- FeMnNi2Pt2 (P2, monoclinic): r2SCAN meta-GGA average DOS within approximately ±0.4 eV of the Fermi level 0.971 states/eV per atom, largest on-site spin moment 3.602 Bohr magnetons
- ZrNbSe3Te (Pm), +3% biaxial strain in the (001) plane, other dimensions held: r2SCAN meta-GGA average DOS within approximately ±0.4 eV of the Fermi level 0.563 states/eV per atom
- VMoTaO6 (P42nm): GGA-PBEsol (remark: not the ground state; doubtful) average DOS within approximately ±0.4 eV of the Fermi level 0.417 states/eV per atom
- Co6NiTa2V2 (P3m1), -1.5% biaxial strain in the (0001) plane: rMS-RPBEl average DOS within approximately ±0.4 eV of the Fermi level 0.838 states/eV per atom
- Pt2Se5Te3V2 (P3m1, trigonal): rVV10 average DOS within approximately ±0.4 eV of the Fermi level 0.590 states/eV per atom, spin polarisation of the electronic states near the Fermi level 62.06 %, largest on-site spin moment 1.543 Bohr magnetons
- Ge6Li (Cmcm, orthorhombic): GGA-PBEsol average DOS within approximately ±0.4 eV of the Fermi level 0.299 states/eV per atom
- Mo3NbSe3Te5 (P3m1, trigonal): optB88-vdW average DOS within approximately ±0.4 eV of the Fermi level 0.300 states/eV per atom
- Ge2Pd4Si2Ti2Zr (Immm, orthorhombic): r2SCAN meta-GGA average DOS within approximately ±0.4 eV of the Fermi level 0.506 states/eV per atom
- Hg3P8Zn (C2/m, monoclinic): rVV10 average DOS within approximately ±0.4 eV of the Fermi level 0.179 states/eV per atom
- La2Pt (Pnma, orthorhombic): TPSS average DOS within approximately ±0.4 eV of the Fermi level 1.012 states/eV per atom
- La3Pd2Pt7 (R-3m, rhombohedral): r2SCAN meta-GGA average DOS within approximately ±0.4 eV of the Fermi level 0.600 states/eV per atom
- Ga2Mg4N (I4_1/amd, tetragonal): GGA-PBEsol average DOS within approximately ±0.4 eV of the Fermi level 0.161 states/eV per atom
- CoPt3 (C2/m, monoclinic), spins parallel: SOGGA11 average DOS within approximately ±0.4 eV of the Fermi level 1.259 states/eV per atom, spin polarisation of the electronic states near the Fermi level -28.43 %, largest on-site spin moment 1.993 Bohr magnetons [experimental value: CoPt3 (Pm-3m): ordered moment 1.64 μB (for Co, polarized neutron diffraction)]
- Ni9GaGe2 (I4/mmm), I4/mmm order with 56% unlike pairs: r2SCAN meta-GGA average DOS within approximately ±0.4 eV of the Fermi level 0.625 states/eV per atom, spin polarisation of the electronic states near the Fermi level -32.49 %, largest on-site spin moment 0.220 Bohr magnetons, E − E(P4/mmm ordering) -0.014 meV per atom
- PdSnTi6 (P3, trigonal): r2SCAN meta-GGA average DOS within approximately ±0.4 eV of the Fermi level 1.083 states/eV per atom, E − E(Pm-3 ordering) -21.27 meV per atom
- C3KMnN3 (Fm-3m, cubic): r2SCAN meta-GGA average DOS within approximately ±0.4 eV of the Fermi level 0.212 states/eV per atom, spin polarisation of the electronic states near the Fermi level -100 %, largest on-site spin moment 1.481 Bohr magnetons